EAM (force field) predicts that the Co-Pd-Pt-Ni compound CoPdPt2Ni4 in Pmmm, no. 47 has a polycrystalline shear modulus in the Voigt-Reuss-Hill approximation of 58.26 GPa, a Hill-averaged Young's modulus of 159.4 GPa, a Poisson's ratio (Hill) of 0.368, a polycrystalline P-wave velocity of 4.548 km/s, a speed of sound (shear waves, polycrystal) of 2.079 km/s and a θD from the mean sound velocity of 303.3 K.

MACE-MPA-0 (machine-learned potential) gives h-scandium nitride (started as wurtzite) a polycrystalline shear modulus in the Voigt-Reuss-Hill approximation of 77.98 GPa, a Hill-averaged Young's modulus of 202.5 GPa, a ΔE relative to the B1 phase of 86.09 meV/atom and a Poisson's ratio (Hill) of 0.299.

PBE gives zinc-blende SiGe in F-43m, no. 216 a polycrystalline shear modulus in the Voigt-Reuss-Hill approximation of 55.32 GPa, a Hill-averaged Young's modulus of 133.1 GPa and a total energy with respect to the Pmna structure of 12.16 meV/atom.

MACE-MPA-0 (machine-learned potential) gives InGaAl2O6 (indium gallium aluminum oxide) in Cm, no. 8 a polycrystalline shear modulus in the Voigt-Reuss-Hill approximation of 45.97 GPa, a Hill-averaged Young's modulus of 124.4 GPa, a Poisson's ratio (Hill) of 0.353, a polycrystalline P-wave velocity of 6.369 km/s, a speed of sound (shear waves, polycrystal) of 3.035 km/s and a θD from the mean sound velocity of 455.2 K.

PBEsol predicts that anatase (titanium dioxide) has a polycrystalline shear modulus in the Voigt-Reuss-Hill approximation of 58.10 GPa, a Hill-averaged Young's modulus of 158.2 GPa, a total energy with respect to the P3121 structure of -124.1 meV/atom, a Poisson's ratio (Hill) of 0.361 and a polycrystalline P-wave velocity of 8.285 km/s. Experiment gives TiO2 (phase not stated) a shear modulus of 113.54 GPa (single crystal, 298 K) and a Young's modulus of 287 GPa (single crystal). Experiment gives TiO2 (rutile, P42/mnm) a Poisson's ratio of 0.27 and a longitudinal speed of sound of 9.2 km/s (polycrystal).

MACE-MPA-0 (machine-learned potential) gives Ir2NiAg2Cu7 in Pmm2 a polycrystalline shear modulus in the Voigt-Reuss-Hill approximation of 43.75 GPa, a Hill-averaged Young's modulus of 118.8 GPa, a Poisson's ratio (Hill) of 0.358, a polycrystalline P-wave velocity of 4.158 km/s, a speed of sound (shear waves, polycrystal) of 1.957 km/s and a θD from the mean sound velocity of 276.3 K.

SevenNet-l3i5 (machine-learned potential) gives Ge3Si11 in R3m, no. 160 a polycrystalline shear modulus in the Voigt-Reuss-Hill approximation of 43.58 GPa, a Hill-averaged Young's modulus of 111.9 GPa, an elastic modulus C11 of 150.6 GPa, an elastic modulus C12 of 59.33 GPa, an elastic modulus C13 of 51.55 GPa and an elastic modulus C33 of 151.6 GPa.

vdW-DF-cx predicts that ZnGeN2 in R3m has a polycrystalline shear modulus in the Voigt-Reuss-Hill approximation of 75.71 GPa, a Hill-averaged Young's modulus of 195.6 GPa, an elastic modulus C11 of 274.7 GPa, an elastic modulus C12 of 118.9 GPa, an elastic modulus C13 of 81.01 GPa and an elastic modulus C33 of 299.5 GPa.

PET-OMat-S (machine-learned potential) predicts that InAs (indium arsenide) has a polycrystalline shear modulus in the Voigt-Reuss-Hill approximation of 26.13 GPa, a Hill-averaged Young's modulus of 66.56 GPa and a total energy per atom referenced to the wurtzite (B4) structure of -3.08 meV/atom. As measured, it has a shear modulus of 29.5 GPa (isotropic average of measured elastic constants) and a Young's modulus of 74 GPa.

MACE-MPA-0+D3(BJ) (machine-learned potential) predicts that Hf3TiO8 in P-43m has a polycrystalline shear modulus in the Voigt-Reuss-Hill approximation of 37.57 GPa, a Hill-averaged Young's modulus of 106.9 GPa, an elastic modulus C11 of 412.3 GPa, an elastic modulus C12 of 140.4 GPa, an elastic modulus C44 of 9.46 GPa and a Poisson's ratio (Hill) of 0.423.

PET-MAD-S 1.6 (machine-learned potential) gives WMoN2 (tungsten molybdenum nitride) in Pmm2, no. 25 a polycrystalline shear modulus in the Voigt-Reuss-Hill approximation of 117.7 GPa and a Hill-averaged Young's modulus of 313.4 GPa.

MACE-MPA-0+D3(BJ) (machine-learned potential) gives Sn3ZnO4 (tin zinc oxide) in Pmm2, no. 25 a polycrystalline shear modulus in the Voigt-Reuss-Hill approximation of 16.89 GPa, a Hill-averaged Young's modulus of 44.65 GPa and a Poisson's ratio (Hill) of 0.322.